Q: What does BLYP+D3(BJ) give for a (010)-oriented ordered Sr0.5Ca0.5H2 surface [Pmc2_1, no. 26] (6.9 Å thick film)?
A: The electron affinity is 0.53 eV.

Task: estimate the LDA result for a (11-20) slab of potassium yttrium tetrafluoride (KYF4) [R-3m, no. 166] (4.0 Å thick film).
Answer: electron affinity 0.87 eV

Task: estimate the HSE06@PBE result for the (001) surface of SnS2 [Fd-3m] (5.2 Å film).
Answer: electron affinity 4.32 eV
Experimentally, SnS2 (2H polytype, hexagonal layered, P-3m1) has an electron affinity of 4.16 eV (single crystal, (001) face, 300 K, IPES and XPS secondary electron cut-off).

Q: What does LAK give for the (010) surface of TiO2 [Pnma] (9.4 Å film)?
A: The electron affinity is 4.26 eV.
In the lab, TiO2 (phase not stated) shows an electron affinity of 4 eV.

Task: estimate the HSE06@PBE result for a (11-20)-oriented Ga2AlPAs2 surface [P3m1, no. 156] (7.9 Å thick film).
Answer: electron affinity 3.88 eV

Task: estimate the PW91 result for a (11-20) slab of indium aluminum selenide (InAlSe3) [R3c, no. 161] (13.3 Å thick film).
Answer: electron affinity 5.01 eV

Q: What does PBE+D3(BJ) give for a free-standing 2D crystal of ordered InTe0.5Se0.5 [R3m, no. 160] (2-layer) (remark: doubtful)?
A: The electron affinity is 4.28 eV.

Q: What does PW91 give for a (010) slab of scandium indium copper oxide (ScIn2Cu3O6) [C2/m, no. 12] (9.8 Å thick film)?
A: The electron affinity is 3.68 eV.

Task: estimate the r2SCAN result for a (11-20) slab of lithium silver chloride (LiAgCl2) [R3m, no. 160] (4.0 Å thick film).
Answer: electron affinity 2.72 eV

Q: What does PBE give for the (100) surface of HfZrO4 [Pmmn] (5.4 Å film)?
A: The electron affinity is 2.19 eV.

Q: What does LDA give for a free-standing 2D crystal of InSb2S4Cl [C2/m, no. 12] (2-layer)?
A: The electron affinity is 4.67 eV.

Q: What does PBE+D2 give for a free-standing 2D crystal of MoSeTe [P-3m1, no. 164] (3-layer) (remark: doubtful)?
A: The electron affinity is 4.42 eV.